Simulation summary

| Formula | Symmetry | System | Functional | Result | experiment |
|---|---|---|---|---|---|
| rhombohedral LiZn4As3 | R-3m, no. 166 | - | DFT (r2SCAN) | rigidity modulus 28 GPa; Young modulus 71 GPa | - |
| Sn3Ge2Br8 | R-3m | - | hybrid DFT (HSE06) | calculated electronic band gap 0.4 eV | - |
| orthorhombic Ac3SiBi2 | Cmcm, no. 63 | - | the learned potential PET-MAD, at its own relaxed structure and not DFT's | equilibrium volume predicted by a machine-learned interatomic potential 37.98 Å^3/atom; E_f (MLIP energies, MLIP-relaxed geometries) -0.943 eV atom⁻¹; ML-potential decomposition energy (negative if stable, all structures relaxed with the same potential) 76 meV per atom | - |
| CuBe3S4 | P-4m2 | - | r2SCANh | calculated electronic band gap 0.0 eV | - |
| CrMoO4 | Cmmm | - | PBE+U | formation energy from the elements -2.1 eV atom⁻¹ | - |
| rhombohedral NaPd2O4 | R-3m, no. 166 | - | DFT (r2SCAN) | formation energy from the elements -0.7 eV atom⁻¹ | - |
| hexagonal NiMoN2 | P63/mmc, no. 194 | - | hybrid DFT (HSE06) | calculated min. direct gap 0.51 eV | - |
| monoclinic AgV3O7 | C2, no. 5 | - | DFT (PBE) | density 4.35 g/cm3; E_hull (compound itself excluded from the hull) 65 meV per atom; cohesive energy 5.74 eV atom⁻¹; total DOS at the Fermi energy 0.37 per eV per atom | - |
| tetragonal Cu4TiTe4 | P-42m, no. 111 | - | hybrid DFT (HSE06) | calculated electronic band gap 1.0 eV | - |
| hexagonal EuGaSn | P63/mmc, no. 194 | - | DFT (r2SCAN) | site magnetic moment (max.) 6.91 μ_B; spontaneous magnetization 1.02 T; magnitude of the spin polarization at the Fermi level 72 %; E(lowest non-FM order) − E(FM) 0.0 meV per magnetic atom | - |
| NiPdF6 | Fm-3m | - | r2SCAN+U | formation energy from the elements -1.7 eV atom⁻¹ | - |
| tetragonal MnNiGe | P4/nmm, no. 129 | transition: Curie | PBE linear response, Monte Carlo | linear-response Curie temperature TC 806 K | - |
| tetragonal CeAgSb2 | P4/nmm, no. 129 | - | DFT (PBE) | cell volume per atom 26 Å^3/atom | volume 25.53 Å³/atom (diffraction) |
| tetragonal CeScGe | I4/mmm, no. 139 | - | DFT (r2SCAN) | net magnetic moment μ 0.7 μB per atom | - |
| monoclinic Cs2BaI4 | Cc, no. 9 | - | r2SCAN+rVV10 | calculated electronic band gap 4.2 eV | - |
| cubic Mn3SiN4 | P-43m, no. 215 | - | DFT (r2SCAN) | calculated electronic band gap 0.0 eV | - |
| monoclinic Rb2HfOF4 | C2/m, no. 12 | - | r2SCAN+rVV10 | cell volume per atom 17 Å^3/atom | - |
| monoclinic Li6Mn5O8 | C2, no. 5 | - | DFT (r2SCAN) | site magnetic moment (max.) 3.79 μ_B; spontaneous magnetization 0.00 T; E(lowest non-FM order) − E(FM) -231 meV per magnetic atom | - |
| orthorhombic LaGdNi2 | Amm2, no. 38 | - | DFT (r2SCAN) | formation energy from the elements -0.3 eV atom⁻¹ | - |
| LiBF4 | P3121 | - | DFT (PBE) | cell volume per atom 14 Å^3/atom | volume 12.67 Å³/atom (200 K, diffraction) |
| trigonal CaCd2AsP | P3m1, no. 156 | - | DD-RSH-CAM with spin-orbit coupling | calculated electronic band gap 1.3 eV | - |
| orthorhombic TlMnCrO4 | Pmmn, no. 59 | - | r2SCAN+rVV10 | bulk modulus B 94 GPa | - |
| orthorhombic Sr3CrO5 | Pmmm, no. 47 | - | r2SCAN+U | formation energy from the elements -2.8 eV atom⁻¹ | - |
| Sc(SO4)Cl | Pnma | - | r2SCAN+rVV10 | cell volume per atom 16 Å^3/atom | - |